Computed values

* V$_6$PtPd [No. 123]: MACE-MPA-0 (machine-learned potential) lowest optical-branch frequency at the BZ center (negative for an imaginary mode) 104.4 cm⁻¹
* α-quartz silica, -1.2% biaxial strain in the (10-10) plane: non-SCC DFTB (tight binding) atomic volume 12 Å³/atom [measured: unstrained SiO2 (P3221): volume 12.54 Å³/atom (diffraction)]
* TaWC$_2$ [No. 156], -2.4% uniaxial strain along [1-100]: r2SCAN (remark: doubtful) strain energy E$_s$ 2.737 meV per atom
* NaVOF$_3$ [No. 12]: PBE+U max. atomic spin moment m$_s$ 1.090 μ_B
* YGaO3 [C2/m]: PBEsol (remark: doubtful) ΔE$_f$ -2.8 eV atom⁻¹
* ScSnSe$_2$I [No. 119]: LDA effective mass of electrons 0.18 m0
* Pt$_7$Si$_4$ [No. 44], at 8 GPa: PBEsol atomic volume 14 Å³/atom
* GaAlO$_3$ [No. 221]: r2SCAN electronic density of states near the Fermi level (within about 0.2 eV) 0.361 states/eV per atom
* In$_2$Ga$_2$SSe$_3$ [No. 156], at 2 GPa: r2SCAN+D3(BJ) calculated bandgap 1.0 eV
* HfZr$_2$TiO$_8$ [No. 82], +1% uniaxial strain along [110]: PBEsol atomic volume 11 Å³/atom
* B2PSb [R3m], at 8 GPa: r2SCAN+D3(BJ) calculated bandgap 0.4 eV
* La$_2$NiZnS$_6$ [No. 148], at 4 GPa: PBE a-axis lattice constant 6.838 angstrom, c 14.15 angstrom, volumetric mass density 5.167 g/cm^3, average nearest-neighbor distance 2.418 angstrom, d$_{min}$(La–first shell) 2.844 angstrom, maximum first-shell bond length around lanthanum 3.548 angstrom
* AlBP$_2$ [No. 164]: PBE+D3(BJ) (remark: doubtful: the cell's symmetry or starting geometry may have kept it from a lower structure) atomic volume 15 Å³/atom
* TaNbO$_5$ [No. 10], +2.25% biaxial strain in the (001) plane, other dimensions held: PBEsol effective mass of electrons 1.14 m0
* LuTiO$_2$S [No. 123]: PBE atomic volume 14 Å³/atom
* Ba3HfPb2O9 [P4/mmm]: PBEsol (remark: doubtful) electronic density of states near the Fermi level (within about 0.4 eV) 0.050 states/eV per atom
* Li$_2$TaNbO$_6$ [No. 148]: PBEsol (remark: without LO-TO splitting) ω$_{max}$(Γ) 890 cm⁻¹
* TaTi$_2$PdSi$_4$ [No. 47]: PBEsol calculated bandgap 0.0 eV
* hafnium tetrachloride [No. 13]: PBE+D3(BJ) effective mass of electrons 2.74 m0
* rocksalt beryllium selenide: PBEsol volumetric mass density 5.045 g/cm^3, average nearest-neighbor distance 2.437 angstrom, a-axis lattice constant 4.875 angstrom, d$_{min}$(Be–any atom) 2.437 angstrom [measured: BeSe (sphalerite, F-43m): density 4.315 g/cm³]
* Pd$_2$Ni$_6$GeSi$_7$ [No. 6], -2.25% uniaxial strain along [010], other dimensions held: PBEsol average nearest-neighbor distance 2.294 angstrom, d$_{min}$(Ni–first shell) 2.227 angstrom, maximum first-shell bond length around nickel 2.833 angstrom
* CdZnTe$_2$ [No. 156], +0.5% biaxial strain in the (0001) plane: PBE relative change in the (0001) interplanar spacing -0.298 %
* Ge$_3$S$_2$Se [No. 139]: PBEsol (remark: without LO-TO splitting) ω$_{max}$(Γ) 194 cm⁻¹
* magnesium titanate [No. 148], on the lattice of MgSnO3: PBEsol static dielectric constant 27 [measured: unstrained MgTiO3 (R-3): static permittivity 17]